Simulation summary

CaMg2S3 (P-3m1)
functional: GGA-PBEsol
volume: 19.0 Å3/atom

HfCrSi2C4 (P3m1)
functional: GGA-PBEsol
volume: 11.7 Å3/atom

AgCuHgSnTe4 (I-4), at 6 GPa
functional: r²SCAN
volume: 28.9 Å3/atom

In4Al3Sb7 (R3m)
functional: HSE06
volume: 32.5 Å3/atom

MgNbIrZn (F-43m)
functional: SevenNet-0 (machine-learned potential)
volume: 16.2 Å3/atom

Cd3IrAu2 (P4/mmm)
functional: r2SCAN+D3(BJ)-ATM
volume: 17.8 Å3/atom

AlBNAs (R3m), -2% isotropic strain within the (11-20) plane
functional: GGA-PBEsol
volume: 12.0 Å3/atom

Sr2AuAs (Fm-3m)
functional: PET-MAD-S 1.6 (machine-learned potential)
volume: 27.5 Å3/atom

AgHTe (P2_1/m)
functional: r²SCAN
volume: 21.6 Å3/atom

IrPS (P2_13), ε_[001] = +1.2%, uniaxial
functional: MS0
volume: 15.1 Å3/atom

nickel metasilicate (NiSiO3) (R-3), ε_[0001] = -2.25%, uniaxial
functional: rigid-ion Morse (force field)
volume: 9.0 Å3/atom

SrCaPt3Zn (R3m), ε_[1-100] = +1.5%, uniaxial
functional: BEEF-vdW
volume: 20.2 Å3/atom

ZrSiN2O (Cc)
functional: r²SCAN
volume: 15.4 Å3/atom

MgZn3O4 (P-43m), at 8 GPa
functional: GGA-PBEsol
volume: 11.2 Å3/atom

AlGeSb (R-3m)
functional: r²SCAN
volume: 27.7 Å3/atom

chalcopyrite silver aluminium selenide, ε_[100] = +1%, uniaxial
functional: r2SCAN+D4
volume: 24.3 Å3/atom
experimental value: unstrained AgAlSe2 (I-42d): volume 23.83 Å³/atom (diffraction)